Computed values

Task: estimate the r²SCAN result for Ti₃SbO₂ (P-3m1) (at 3 GPa).
Answer: lattice constant a 3.065 Å, lattice constant c 9.318 Å, density 6.515 g/cm³, mean distance to the nearest neighbour 2.252 Å, shortest distance from O to its first shell of neighbours 2.106 Å and longest distance from O to its first shell of neighbours 2.147 Å

Task: estimate the PBE+U result for CaSb₂VO₆ (R3).
Answer: lattice constant a 5.841 Å and lattice constant c 15.54 Å

Q: What does GGA-PBEsol give for VFe8 (I4/mmm) (+1.5% biaxial strain in the (001) plane) (remark: doubtful)?
A: The lattice constant a is 8.487 Å, the lattice constant c is 2.800 Å, the density is 8.196 g/cm³, the mean distance to the nearest neighbour is 2.437 Å, the shortest distance from V to its first shell of neighbours is 2.443 Å and the longest distance from V to its first shell of neighbours is 2.443 Å.

Task: estimate the r²SCAN result for In₃N₂Sb (P31m) (-1% axial strain in the [0001] direction).
Answer: lattice constant a 6.772 Å, lattice constant c 6.313 Å, density 6.547 g/cm³, mean distance to the nearest neighbour 2.282 Å, shortest distance from N to its first shell of neighbours 2.135 Å and longest distance from N to its first shell of neighbours 2.345 Å

Q: What does r²SCAN give for Ti₄AuC₂As (P-6m2)?
A: The lattice constant a is 3.137 Å, the lattice constant c is 12.78 Å, the density is 7.435 g/cm³ and the mean distance to the nearest neighbour is 2.291 Å.

Task: estimate the HSE result for rhombohedral barium bismuthate (-2% axial strain in the [0001] direction).
Answer: lattice constant a 6.209 Å, lattice constant c 14.63 Å, density 8.041 g/cm³, mean distance to the nearest neighbour 2.247 Å, shortest distance from Bi to its first shell of neighbours 2.107 Å and longest distance from Bi to its first shell of neighbours 2.301 Å
Measurements on unstrained BaBiO3 (R-3) find a = 6.179, c = 15.039 Å (diffraction). Measurements on unstrained BaBiO3 (orthorhombic) find a density of 7.88 g/cm³.

Task: estimate the r²SCAN result for MgSc2Ir (P4/mmm) (-0.5% biaxial strain in the (110) plane).
Answer: lattice constant a 3.139 Å, lattice constant c 8.265 Å, density 6.248 g/cm³, mean distance to the nearest neighbour 2.857 Å, shortest distance from Ir to its first shell of neighbours 2.763 Å and longest distance from Ir to its first shell of neighbours 2.782 Å

Q: What does r²SCAN give for ScHfAl4 (F-43m)?
A: The lattice constant a is 7.480 Å, the density is 5.260 g/cm³ and the mean distance to the nearest neighbour is 2.794 Å.

Task: estimate the HSE result for Cu₂InGaS₄ (I-42m) (at 3 GPa).
Answer: lattice constant a 5.381 Å, lattice constant c 10.74 Å, density 4.699 g/cm³, mean distance to the nearest neighbour 2.303 Å, shortest distance from Cu to its first shell of neighbours 2.295 Å and longest distance from Cu to its first shell of neighbours 2.295 Å

Q: What does r²SCAN give for Ti₆Ge₂Si (P-62m)?
A: The lattice constant a is 6.885 Å, the lattice constant c is 3.518 Å, the density is 5.295 g/cm³ and the mean distance to the nearest neighbour is 2.596 Å.

Q: What does r2SCAN+rVV10 give for W2MoTe6 (P-6m2)?
A: The lattice constant a is 3.544 Å, the lattice constant c is 22.07 Å, the density is 8.501 g/cm³ and the mean distance to the nearest neighbour is 2.725 Å.

Q: What does r²SCAN give for Zr4TiN5 (R-3m)?
A: The lattice constant a is 3.204 Å, the lattice constant c is 39.08 Å, the density is 6.924 g/cm³ and the mean distance to the nearest neighbour is 2.252 Å.